DFT results

Calculations on YCu2ScTe4 [P2/m] with r2SCAN+rVV10 yield a ΔE_f of -0.97 eV per atom. Calculations on monoclinic K2BeGeS4 [C2, monoclinic] (temperature: 300) with Boltzmann equation in r2SCAN yield a r2SCAN BTE mode-averaged phonon linewidth normalized by frequency at 300 K of 10.62 %. Calculations on monoclinic NaAlSi6O(CN2)4N6 [P2_1, monoclinic] with PBE0 yield a ΔE_f of -0.83 eV per atom. With r2SCANh, we obtain for InGa2N3 [Cc] a computed energy band gap of 1.84 eV. Calculations on the rhombohedral BiInS2(10-17) surface [R-3m, rhombohedral] with r2SCAN+rVV10 (remark: perhaps lowered by a distortion) yield a surface formation energy of 0.30 J/m². With time-dependent r2SCAN, we obtain for La3CrS6 [Pnnm] a main EELS peak energy (TDDFT) of 26.2 eV. Calculations on NdTh [R-3m] with isotropic Eliashberg theory in r2SCAN yield a T_c (isotropic Migdal–Eliashberg) of 5.3 K. With HSE06, we obtain for RaNiO3 [P63/mmc] a ΔE_f of -1.68 eV per atom. Calculations on orthorhombic BiRu2O7 [I2_12_12_1, orthorhombic] with r2SCAN+DMFT at 600 K with no U on the anions, paramagnetic, from the conductivity under 0.5 eV yield a DMFT plasma frequency from the optical conductivity below 0.5 eV of 3.39 eV. When Sc3RuC4 (C2/m) is measured, the volume is 11.50 Å³/atom (293 K, diffraction). Calculations on monoclinic Sc3RuC4 [C2/m, monoclinic] with r²SCAN yield a V/N of 11.5 A^3/atom. With HSE06, we obtain for ScRh(BO3)2 [R-3] a computed energy band gap of 3.66 eV. Calculations on hexagonal LiHg2 [P6_222, hexagonal] with r²SCAN yield a compression modulus of 35 GPa. Calculations on hexagonal Sc3TiB8 [P6/mmm, hexagonal] (spin-orbit: if heavy) with phonons alone in r2SCAN, at 300 K yield a phonon contribution to the electrical resistivity at 300 K of 10.90 uOhm cm and a r2SCAN electron mean free path at 300 K, including any spin-orbit correction of 14.3 nm. With r²SCAN, we obtain for K2AuAl3Te6 [C2/c] a crystal density of 4.56 g cm⁻³, an energy above the convex hull of competing phases of 6 meV atom⁻¹ and an E_coh of 3.23 eV per atom. With Boltzmann equation in r2SCAN, we obtain for titanite-type CaAlSiO4F an off-diagonal share of the lattice thermal conductivity at 300 K from r2SCAN Boltzmann transport of 8.92 %, a ratio of κ_L in the most conductive direction to that in the least conductive at 300 K (Boltzmann transport, r²SCAN) of 1.64, a minimum over directions of the lattice thermal conductivity κ_l at 300 K from r2SCAN Boltzmann transport of 5.70 W m-1 K-1, a r2SCAN BTE mode-averaged phonon linewidth normalized by frequency at 300 K of 1.81 % and an average lattice thermal conductivity at 300 K (r2SCAN) of 7.38 W m-1 K-1. Calculations on monoclinic Ge2SiAs3 [C2/m, monoclinic] with r2SCAN+rVV10 yield a compression modulus of 33 GPa. Calculations on tetragonal ScFeCo4ZnGa [I4_1md, tetragonal] with PBEsol yield a shear modulus μ of 90 GPa and a modulus of elasticity in tension of 232 GPa. With r2SCAN with the gap of HSE06, with independent particles, we obtain for Zr2ON2 [Ibca] a 193 nm k value of the film of 1.53 and a n (film, λ = 193 nm) of 2.58. With r2SCAN+rVV10, we obtain for the tetragonal Rb5PdO2Te(101) surface [P4/mmm, tetragonal] (remark: may be polar) a surface formation energy of 0.33 J/m². With r²SCAN, we obtain for cubic Zr3Nb3O [Fd-3m, cubic] a shear modulus μ of 54 GPa and a modulus of elasticity in tension of 145 GPa. Calculations on NdAl2C2 [P-3m1] with r²SCAN yield a ΔE_f of -0.36 eV per atom. Calculations on the tetragonal ZnAl2SiN4(212) surface [P-42m, tetragonal] with r²SCAN (remark: may be polar) yield a surface formation energy of 2.97 J/m². With G₀W₀@r2SCAN, with spin-orbit coupling where it matters, averaged at 300 K, over all directions, we obtain for Mg2InSbTe2 [P3m1] (start: r²SCAN, carriers: holes) an avg. m_h* at the G0W0 level of 0.22 m_e. Calculations on rhombohedral KCaHS [R3m, rhombohedral] with PBEsol yield a ΔE_f of -1.09 eV per atom. With Boltzmann equation in r2SCAN+U, we obtain for triclinic magnesium molybdate [P-1, triclinic] (temperature: 300) an orientation-averaged phonon thermal conductivity at T = 300 K from r²SCAN+U Boltzmann transport calculations of 2.35 W m-1 K-1, a lattice thermal conductivity along the least conductive direction at 300 K (BTE, r2SCAN+U) of 2.14 W m-1 K-1, a κ_L,max/κ_L,min at 300 K from the r²SCAN+U phonon BTE of 1.19, a mean phonon Γ/ω (r2SCAN+U, 300 K) of 2.9 % and a relative coherence contribution to the lattice thermal conductivity at 300 K (r2SCAN+U) of 22 %. With r2SCAN+rVV10, we obtain for orthorhombic Sn3TeSe2 [Pnma, orthorhombic] a V/N of 29.0 A^3/atom. Calculations on MgSn4Te5 [I4/m] (carriers: holes, per-atom: 0.05) with r²SCAN yield a r2SCAN superconducting transition temperature at a doping of 0.05 holes per atom of 0.6 K, an anisotropic T_c at a doping of 0.05 holes per atom (r2SCAN) of 0.7 K, an EPC constant λ at a p-type doping level of 0.05 holes/atom (r2SCAN) of 0.44 and an ω_log (r2SCAN, 0.05 holes/atom) of 8.8 meV. Calculations on orthorhombic CaVO3 [Pnma, orthorhombic] with r2SCAN+U yield a V/N of 10.8 A^3/atom. With r²SCAN, we obtain for the tetragonal SrRhSi3(101) surface [I4mm, tetragonal] a surface formation energy of 1.15 J/m². With an optimally tuned hybrid (PBE-based, with a spin-orbit correction), we obtain for tetragonal Cd2PI [I-42d, tetragonal] a computed E_g,dir − E_g,fund (OT hybrid functional) of 0.00 eV. With PBEsol, we obtain for rhombohedral ordered GaGe0.5Si2.5As [R-3m, rhombohedral] a computed energy band gap of 0.00 eV. With r2SCAN+rVV10, we obtain for trigonal BeGaAsTe [P3m1, trigonal] a lowest optical phonon frequency at Γ of 39 1/cm, a highest Γ-point phonon frequency including LO–TO splitting of 550 1/cm and a largest principal static dielectric constant of 10.6.